Computed values

monoclinic Mn4AsBr5 in C2
functional: r²SCAN+U+rVV10
heat of formation: -0.89 eV per atom

Cr2TaNbO8 in P2
functional: DFT (r2SCAN)
heat of formation: -2.78 eV per atom

AlLiSeBr<sub>2</sub> in Cc
functional: DFT (r2SCAN)
calculated VBM–CBM gap: 4.14 eV

TiLi<sub>2</sub>K<sub>2</sub>S<sub>4</sub> in Ccce
functional: HSEsol
calculated smallest valence-to-conduction band separation at the same k-point: 3.44 eV
crystallographic density D<sub>x</sub>: 2.18 g/cc
decomposition energy (negative if stable): -9 meV/atom

VLi<sub>3</sub>O<sub>4</sub> in Pmn2<sub>1</sub>
functional: DFT (r2SCAN)
net spin moment: 0.00 μB/atom

MoCoCsCl<sub>6</sub> in F-43m
functional: r²SCAN+U
largest local moment: 2.70 Bohr magnetons
magnetisation μ<sub>0M</sub>: 0.28 T
lowest energy among non-FM spin configurations, referenced to FM: 3 meV per magnetic atom

Ta<sub>3</sub>K<sub>2</sub>Se<sub>9</sub> in Cm, nonmagnetic calculation
functional: DFT (r2SCAN)
heat of formation: -0.94 eV per atom

NiNaKH<sub>6</sub> in F-43m
functional: DFT (PBE)
crystallographic density D<sub>x</sub>: 1.88 g/cc
decomposition energy (negative if stable): 21 meV/atom
cohesive energy: 2.43 eV per atom

BaVS3 in Cmc21
functional: HSE06+D3
crystallographic density D<sub>x</sub>: 4.40 g/cc
expt.: BaVS3 (hexagonal, P63/mmc): density 4.28 g/cm³ (X-ray diffraction)

CuPt<sub>2</sub>B<sub>2</sub> in P6<sub>3</sub>/mmc
functional: DFT (r2SCAN)
crystallographic density D<sub>x</sub>: 13.65 g/cc
cohesive energy: 5.56 eV per atom
DOS at E<sub>F</sub>: 0.22 per eV per atom

Ti<sub>2</sub>Sc<sub>3</sub>K<sub>4</sub>S<sub>10</sub> in C2/m
functional: DFT (PBEsol)
crystallographic density D<sub>x</sub>: 2.75 g/cc
DOS at E<sub>F</sub>: 0.24 per eV per atom

demicheleite-(Cl) (BiSCl)
functional: r²SCAN+D3
mean atomic volume: 25.8 A^3/atom
expt.: volume 25.79 Å³/atom (diffraction)

M-type TaLuO<sub>4</sub>
functional: r²SCAN, of the electrons alone, at long wavelengths
real part of the refractive index: 2.098
birefringence: 0.123

Al<sub>9</sub>Ni<sub>2</sub>Ba in P6/mmm
functional: DFT (r2SCAN)
heat of formation: -0.40 eV per atom

ThNTe in I4/mmm
functional: r²SCAN+rVV10
mean atomic volume: 24.8 A^3/atom

Cu<sub>5</sub>Pt<sub>2</sub>Ir<sub>8</sub>Zr<sub>5</sub> in P4/m
functional: DFT (r2SCAN)
heat of formation: -0.67 eV per atom

Be<sub>3</sub>Rh<sub>4</sub>Si in Im-3m
functional: DFT (r2SCAN)
heat of formation: -0.81 eV per atom

RhMnBa<sub>2</sub>O<sub>6</sub> in P-3m1
functional: r²SCAN+U
net spin moment: 0.00 μB/atom

FeCuSeS in Pna2<sub>1</sub>
functional: DFT (r2SCAN)
heat of formation: -0.44 eV per atom

PbHgO in P4/nmm
functional: r²SCAN+rVV10
heat of formation: -0.82 eV per atom

Ni<sub>3</sub>GeBiS<sub>2</sub> in C2/m
functional: r²SCAN+rVV10
heat of formation: -0.31 eV per atom

PbAgF<sub>8</sub> in P-1
functional: hybrid DFT (HSE06)
heat of formation: -1.24 eV per atom

FeGd<sub>2</sub>C<sub>2</sub>Br in Amm2
functional: DFT (PBE)
heat of formation: -0.66 eV per atom

K<sub>2</sub>Mn<sub>3</sub>V<sub>2</sub>O<sub>11</sub>C in P6<sub>3</sub>/m
functional: r²SCAN+U
remark: the magnetic order is undecided
net spin moment: 0.00 μB/atom